DFT results

Formula, Symmetry, System, Theory, Theoretical E_gap [eV], lab value
Na3PAs2Cl2, Fmm2, on the lattice of Na3PAs2Br2, HSE06 hybrid DFT, 1.24, -
MgZnO₂, P4/mmm, -, PBE+D3, 1.48, "MgZnO2 (alloy, P63mc): band gap 4.5 eV (film)"
Mn2O3, R-3c, spins ferromagnetic, DFT (PBEsol), 0.00, "Mn2O3 (ζ, perovskite, P-1): band gap 0.45 eV (direct)"
SnZnO₂, P2₁/m, -, PBEsol0, 2.35, -
In2Ga2SeTe3, Pmm2, at 3 GPa, DFT (PBEsol), 0.00, -
Fe₅Pt₃Ni₂, P4/mmm, at 10 GPa, DFT (PBEsol), 0.00, -
Fe₃NiB₄, Pm, (010) plane strained biaxially by +1.6%, optB88-vdW, 0.00, -
CuAgCr₂Ti₂S₈, Imm2, -, HSE06 hybrid DFT, 0.42, -